| formula | symmetry | system | method | remark | result | observed |
|---|---|---|---|---|---|---|
| LaCu4Zn2 | #62 | - | r²SCAN+rVV10 | - | shear modulus 34 GPa; Young's modulus 92 GPa | - |
| CsSb2S4 | P-1 | - | r²SCAN+rVV10 | - | formation energy -0.65 eV per atom | - |
| Al2GeS | #122 | (110) slab | r2SCAN meta-GGA | - | adsorption energy of whole H2 in r2SCAN -0.06 eV | - |
| VS3 | #11 | - | r²SCAN+rVV10 | - | theoretical excess of a free layer's least direct gap over its band gap 0.29 eV; depth of a free layer's highest filled level below the vacuum's 5.26 eV; step in the vacuum level across a free layer 0.00 eV; theoretical excess of a free layer's band gap over the crystal's 0.13 eV; net moment of a free layer 0 μB per nm² | - |
| SrZrTeO6 | #149 | - | HSE06 hybrid DFT | - | magnetic moment 0.00 μB per atom | - |
| CaLaCrVO6 | #7 | - | r2SCAN meta-GGA | - | formation energy -3.09 eV per atom | - |
| LiGe3SbTe5 | #160 | - | the study of doping limits (r²SCAN, against HSE06's band edges) | - | n-type doping limit below the conduction-band bottom 1.036 eV; p-type doping limit above the valence-band top 0.26 eV | - |
| ZrTi2N3 | Immm | (010) surface | the study of adsorption in BEEF-vdW (on RPBE's structures) | - | spread of the adsorption energy of H over BEEF-vdW's ensemble 0.17 eV | - |
| BeGa32Sn8Sb16Te8 | P1 | no spin | r²SCAN+rVV10 | - | formation energy -0.16 eV per atom | - |
| W3GaAl3Ge2 | #5 | - | r2SCAN meta-GGA | - | density 10.45 g/cm³; energy above competing phases 42 meV/atom; cohesive energy 5.10 eV/atom; states at Fermi level 0.26 per eV per atom | - |
| Fe2Co3Ge | #164 | - | r2SCAN meta-GGA | - | bulk modulus 206 GPa | - |
| TiVO3 | #161 | - | r2SCAN meta-GGA | - | bulk modulus 213 GPa | - |
| Cu2MgSiTe2S2 | #5 | - | r2SCAN meta-GGA | - | volume 22.8 Å³ per atom | - |
| Y16Hf15AsO56 | #166 | - | r2SCAN meta-GGA | - | density 7.40 g/cm³; energy above competing phases 55 meV/atom; cohesive energy 7.41 eV/atom | - |
| Pt2Ag3 | #166 | - | r2SCAN meta-GGA | - | mean energy of a set of vacancies 0.81 eV | - |
| Hf2Os3Al | #166 | (10-17) slab | r2SCAN meta-GGA | - | work function 4.15 eV | - |
| Cu7Ag | Pmmm | (001) surface | r2SCAN meta-GGA | on the Cu side of (001), next to Cu | barrier to splitting adsorbed H2O in r2SCAN 0.81 eV; barrier to splitting gaseous H2O in r2SCAN 0.31 eV; energy of H2O's fragments side by side in r2SCAN -0.75 eV; transition-state energy for splitting H2O in r2SCAN 0.307 eV | - |
| Mn2Pd5Cu | #139 | - | r2SCAN meta-GGA | - | bulk modulus 161 GPa | - |
| Zr4CuAl | #123 | (102) slab | r2SCAN meta-GGA | - | work function 3.99 eV | - |
| lithium diselenide (Li2Se2) | #2 | - | HSE06 hybrid DFT | - | theoretical band gap 1.53 eV | - |
| MgGa2Te4 | I-4 | (101) surface | r²SCAN+rVV10 | - | surface energy 0.55 J/m² | - |
| ScSbO4 | Cmmm | - | r²SCAN+rVV10 | - | bulk modulus 198 GPa | - |
| orthorhombic aluminum molybdate | - | neutral Mo monovacancy (V_Mo) | r2SCAN meta-GGA | - | change of the net moment by a vacancy 2 μB | - |
| Y2OsC2 | #62 | - | r²SCAN+rVV10 | - | surface energy of the lowest termination of the easiest face 1.56 J/m²; work function of the lowest termination of the easiest face 3.51 eV | - |
| CuGeAsTe | #160 | (0001) slab | the study of adsorption in BEEF-vdW (on RPBE's structures) | - | spread of the adsorption energy of COOH over BEEF-vdW's ensemble 0.20 eV; spread of the adsorption energy of COOH less that of HCOO over BEEF-vdW's ensemble 0.28 eV; spread of the adsorption energy of HCOO over BEEF-vdW's ensemble 0.35 eV | - |
| 1T-zirconium diselenide | #164 | - | QSGW with the vertex | - | band gap by QSGW with the vertex 1.22 eV; least direct gap by QSGW with the vertex 1.99 eV | band gap = 1.2 eV, smallest direct gap = 1.61 eV |
| TiCoNi2 | #38 | - | r2SCAN meta-GGA | - | shear modulus 99 GPa; Young's modulus 254 GPa | - |
| Zn4P6ON12 | I-43m | (100) surface, atoms: as cut | r²SCAN+rVV10 | - | semilocal ionisation energy 6.09 eV; semilocal electron affinity 2.61 eV | - |
| Pd2As | P-62m | - | r2SCAN meta-GGA | - | shear modulus 16 GPa; Young's modulus 45 GPa | - |
| cobalt antimony sulfide (CoSbS) | #198 | - | HSE06 hybrid DFT | - | theoretical least direct gap 1.58 eV; theoretical band gap with spin-orbit coupling 1.33 eV | CoSbS (Pbca): band gap = 0.69 eV (undoped, from high-temperature resistivity, Arrhenius fit of resistivity); CoSbS (pararammelsbergite type, Pbca): band gap = 0.5 eV (thermal gap, from data above 600 K, resistivity vs temperature) |
| ScHf3N4 | #221 | C in an interstitial position (C_i) | r2SCAN meta-GGA | with one N atom pushed out of its site, sensitive to the k-mesh | binding energy of one added C atom -4.20 eV | - |
| copper germanium selenide (Cu2GeSe3) | #9 | - | HSE06 hybrid DFT | - | theoretical least direct gap 0.46 eV | band gap = 0.81 eV (300 K, optical absorption edge) |